Calculated properties

Compound	Space group	Functional	Result	measured
Nb6VS8	P2/m, No. 10	DFT (r2SCAN)	largest atomic moment 2.11 μB; magnetisation 0.00 T; size of the spin polarisation at Fermi level 0.0 %; lead of parallel spins over the best other order -173 meV per magnetic atom	-
Sr2CoFeO6	I4/mmm, No. 139	r²SCAN+U	largest atomic moment 3.29 μB; magnetisation 0.72 T; size of the spin polarisation at Fermi level 65 %	SrFe0.5Co0.5O3 (alloy, Pm-3m): saturation moment per atom 0.604 μB
inverse perovskite Ce3InN	-	DFT-PBE	largest atomic moment 0.65 μB; magnetisation 0.23 T; size of the spin polarisation at Fermi level 25 %; lead of parallel spins over the best other order 25 meV per magnetic atom	-
ThCoSi	I4_1md, No. 109	r²SCAN+rVV10	largest atomic moment 0.75 μB; magnetisation 0.15 T; size of the spin polarisation at Fermi level 2 %; lead of parallel spins over the best other order 11 meV per magnetic atom	-